DFT results

## HfCr3Al2C2 [P3m1]
DFT-HSE06 results
volume per atom: 12.0 Å³ per atom

## SnHg2STe2 [C2/m]
DFT-PBEsol results
volume per atom: 26.3 Å³ per atom

## wurtzite MgTe [P63mc], +3.6% shear strain between [1-100] and [11-20]
DFT-HSE06 results
mean nearest-neighbor separation: 2.788 Å
shortest Mg–X distance (X in the first shell): 2.788 Å
longest Mg bond length in the first coordination shell: 2.804 Å

## Ca4Hf3RuO12 [P4/mmm]
BEEF-vdW results
remark: doubtful: it includes the strain energy of another functional's geometry
heat of formation: -2.92 eV/atom

## NpS2 [P4/nmm]
DFT-PBEsol results
volume per atom: 18.5 Å³ per atom

## Ga5AlAs4Sb2 [P3m1]
MN12-SX results
calculated direct band gap: 0.331 eV

## Zr2MnIn [P4/mmm], at 7.5 GPa
DFT-PBEsol results
volume per atom: 18.0 Å³ per atom

## zinc cyanamide [R-3m]
DFT-HSE06 results
calculated band-gap energy: 3.40 eV
expt.: ZnCN2 (I-42d): band gap = 4.32 eV (indirect gap)

## CsRbNaAs [P63mc], at 4 GPa
r2SCAN+D3(BJ)-ATM results
calculated direct band gap: 1.062 eV

## Mn2Pd4SiGe [Amm2], spins alternating (100) planes
MS-B86bl results
remark: doubtful: it includes the strain energy of another functional's geometry
E − EFM (FM-initialized reference): 22.48 meV per Mn atom

## Ba3Hf2O7 [I4/mmm]
DFT-r2SCAN results
me*: 0.52 m₀

## SrAg2Te2 [I4/mmm]
DFT-HSE06 results
bulk modulus K: 43 GPa

## ZrTi3Se8 [R-3m]
r2SCAN+rVV10 results
heat of formation: -1.35 eV/atom

## Ta2MoWPt2Al10 [Fmm2], at 5 GPa
DFT-PBEsol results
volume per atom: 14.7 Å³ per atom

## Sr4BaS5 [I4/mmm]
DFT-HSE06 results
calculated band-gap energy: 3.33 eV

## NaCd2InS4 [I-42m], on the lattice of AgCd2InS4
DFT-HSE06 results
calculated direct band gap: 2.720 eV